DFT results

With DFT (r2SCAN), we obtain for ScAl4P5 [Cmc21] a volume of 21.5 Å³/atom.
With DFT (r2SCAN), we obtain for Hf₅B₁₂ [R-3m] a volume of 10.3 Å³/atom.
With DFT (r2SCAN), we obtain for B2 ScRh [Pm-3m] a volume of 16.6 Å³/atom. As measured, ScRh (Pm-3m) has a volume of 16.45 Å³/atom (diffraction).
Calculations on Zr5Al6C9 [R-3m] with DFT (r2SCAN) yield a volume of 12.1 Å³/atom.